{"compound": "CdI2-type iron(II) iodide", "system": "2D form, number of layers: 4", "method": "LDA", "remark": "not the ground state", "density of states N(E) averaged over approximately EF ± 0.2 eV [states/eV per atom]": 1.298, "spin polarization around the Fermi energy [%]": -99.22, "max. atomic spin moment ms [μB]": 3.450}
{"compound": "potassium lutetium sulfide (KLuS₂)", "space_group": "R3̄m, rhombohedral", "method": "PBEsol", "calculated band gap [eV]": 2.2, "experiment": "optical gap = 4.03 eV (at room temperature, by photoluminescence excitation, on Eu-doped single-crystalline platelets)"}
{"compound": "alpha-tin monoxide", "system": "2D form, 1 monolayer", "method": "r²SCAN+rVV10", "cleaving energy [J m⁻²]": 0.5}
{"compound": "Ga₂Al₄As₂PSb₃", "space_group": "Pm, monoclinic", "system": "neutral point defect V_{Sb} (site 3 of 3), supercell of 48 atoms", "method": "r²SCAN", "calculated largest gap near EF [eV]": 0.278, "calculated energy gap between occupied and unoccupied states [eV]": 0.000}
{"compound": "MoAl₂", "space_group": "P4/mmm, tetragonal", "system": "neutral point defect Al_{Mo}, supercell of 36 atoms", "method": "PBE", "mean outward relaxation of the nearest neighbours around the defect [Å]": 0.026, "max. displacement of host atoms [Å]": 0.089}
{"compound": "Al₂NP", "space_group": "P3m1, trigonal", "system": "(112̄0) surface, d_slab = 8.7 Å", "method": "PBE", "surface energy per unit area [J m⁻²]": 0.3}
{"compound": "BaPbNb₂O₆", "space_group": "P4/mmm, tetragonal", "system": "neutral point defect V_{O} (site 2 of 2), 30-atom cell, chemical potentials of the pure elements", "method": "r²SCAN", "E_form [eV]": 5.2}
{"compound": "SnPt3S6Se2", "space_group": "P3m1", "system": "I substituting for Se (site 2 of 2), 1 in 6", "method": "PET-OMat-S+D3(BJ) (machine-learned potential)", "ΔE_sub [eV]": 0.6}
{"compound": "stannous fluoride (SnF₂)", "space_group": "Fm3̄m, cubic", "system": "(111) surface, d_slab = 16.7 Å", "method": "HSE06@PBE", "valence band maximum below the vacuum level [eV]": 6.4}
{"compound": "Na₂LiRh₃O₆", "space_group": "C2/m, monoclinic", "system": "(010) surface, d_slab = 14.1 Å", "method": "r²SCAN", "electron affinity χ [eV]": 3.4}
{"compound": "TaSnS₄", "space_group": "P2/m, monoclinic", "system": "2D form, 1 monolayer", "method": "PET-OMAD-S (machine-learned potential)", "remark": "doubtful: it includes the strain energy of another functional's geometry", "ΔHf [eV atom⁻¹]": -0.7}
{"compound": "Sc5AlN6", "space_group": "P31m", "system": "(10-10) surface, 5.4 Å film", "method": "r²SCAN", "remark": "doubtful: it includes the strain energy of another functional's geometry", "surface energy per unit area [J m⁻²]": 1.6}
{"compound": "silver (Ag)", "system": "(0001)-cut slab, approx. thickness 7 Å, Cu instead of the outermost Ag", "method": "PBEsol", "WF [eV]": 4.6}
{"compound": "TiHfCN", "space_group": "P4/mmm", "system": "neutral Ti vacancy, 32-atom cell, from the pure elements", "method": "SCAN", "remark": "doubtful: it includes the strain energy of another functional's geometry", "E_form [eV]": 4.3}
{"compound": "TiSnSe₄", "space_group": "P2₁/m, monoclinic", "method": "LDA", "V/N [Å³/atom]": 23}
{"compound": "Pd₄Ni₂Sn₃", "space_group": "Amm2, orthorhombic", "method": "PBEsol", "density of states N(E) averaged over approximately EF ± 0.4 eV [states/eV per atom]": 0.372}